Computed values

Sr3Ru2CrO9 (space group Cmcm) by PBE+U => ΔEf -2.38 eV atom⁻¹
RuSi2 (space group Fm-3m) by LDA => average DOS within approximately ±0.2 eV of the Fermi level 0.735 states/eV per atom, average Fermi velocity 5.640 10⁵ m/s
CuInI4 (space group R-3m) by MACE-MPA-0 (machine-learned potential) (remark: doubtful: it includes the strain energy of another functional's geometry) => ΔEf -0.36 eV atom⁻¹
monoclinic MgSn3Zn2O6 (space group Pm), (001) plane strained biaxially by -1.5% by PBE+D3(BJ) => lattice parameter a 4.898 angstrom, b 3.284 angstrom, unit-cell parameter c 11.48 angstrom, D_calc 5.468 g/cc, average distance from each atom to its closest neighbor 2.027 angstrom, shortest bond length from O to its first coordination sphere 1.929 angstrom
hcp Cd, +2% biaxial (0001) strain at constant perpendicular cell length by PBE (remark: without LO-TO splitting) => highest Γ-point phonon frequency 87 1/cm
tetragonal NaPd3 (space group I4/mmm), (001) plane strained biaxially by +3% by PET-OMat-S (machine-learned potential) => volume 16.5 Å3/atom
cubic Si3Ge5 (space group P-43m), (001) plane strained biaxially by +1% by PBE0@PBE => theoretical smallest direct gap 1.571 eV
monoclinic Cd4ZnSeS4 (space group Cm), uniaxial strain ε = +1.2% along [010] by Stillinger-Weber (force field) => energy relative to the unstrained structure 1.096 meV atom⁻¹, uniaxial stress (tension positive) 1.200 GPa
trigonal Ga2AlAs3 (space group P3m1), +2.4% biaxial (0001) strain at constant perpendicular cell length by GW (G0W0@PBE) => theoretical smallest direct gap 0.688 eV
Ba3ZrSn2O9 (space group P4/mmm) by PBEsol => ΔEf -2.68 eV atom⁻¹
cubic CuAl (space group Pm-3m) by r2SCAN => volume 12.9 Å3/atom; vs observed: CuAl (C2/m): volume = 14.03 Å³/atom (diffraction)
cubic Mn3ZnN (space group Pm-3m) by PW91 => average DOS within approximately ±0.2 eV of the Fermi level 0.763 states/eV per atom, near-EF spin polarization -17.91 %, largest on-site spin moment 1.219 μB; vs observed: ordered moment = 1 μB (cubic, for Mn, 4.2 K, Mn II site)
ScCu2AlO4 (space group C2/m), +1% biaxial strain in the (001) plane by PBEsol => conduction-band effective mass 0.64 m_0
Ti3SiO8 (space group P2/m), -3.6% biaxial strain in the (001) plane, other dimensions held by PBE (remark: doubtful) => conduction-band effective mass 1.06 m_0
tetragonal TiV4Si3 (space group I4/mcm), (001) plane strained biaxially by -1.5% by PBE => volume 13.2 Å3/atom
L12 MnNi3 by SevenNet-l3i5 (machine-learned potential) => volume 11.3 Å3/atom; vs observed: volume = 11.60 Å³/atom (diffraction)